[r2SCAN] tetragonal PbTiO3 (space group P4mm, tetragonal) (remark: doubtful: it relaxed to a cell whose proportions differ from the given one's by over 8%): calculated band gap Eg = 2.12 eV
[PBEsol] ZrCoSi(0 1 0) slab (space group P2_1/m, monoclinic), 7.5 Å thin film: γ_surf = 2.64 J m⁻²
[r2SCAN-L] HfZr2TiN4 (space group P3m1): density of states within about 0.4 eV of the Fermi energy = 0.300 states/eV per atom
[HSE06] Pd3In7 (space group Im-3m), Ni substituting for Pd, 1 in 12: density of states within about 0.4 eV of the Fermi energy = 0.191 states/eV per atom
[r2SCAN] La2NiN2 (space group I4/mmm, tetragonal), C_N, substituted fraction x = 1/10: substitution energy E_sub = 2.83 eV
[r2SCAN+SOC] Au6Zn8Ga(10-11) slab (space group R-3, rhombohedral), 11.9 Å thin film (remark: doubtful: the cells may differ in a second way, such as a distortion that only some of them made, so their differences needn't come from the stated change): density of states within about 0.2 eV of the Fermi energy = 0.269 states/eV per atom
[PBEsol] SmMnSi(1 0 0) slab (space group P4/nmm, tetragonal), 7.8 Å thin film: density of states within about 0.2 eV of the Fermi energy = 3.459 states/eV per atom, DOS spin polarization near EF = 77.22 %, largest on-site spin moment = 5.706 μB
[PBEsol] wolframite-type ScNbO4(0 1 0) slab, 17.0 Å thin film: calculated Eg^dir = 3.615 eV; vs measured: bulk ScNbO4 (monoclinic wolframite-type, P2/c): band gap 4.8 eV (powder, UV-vis diffuse reflectance)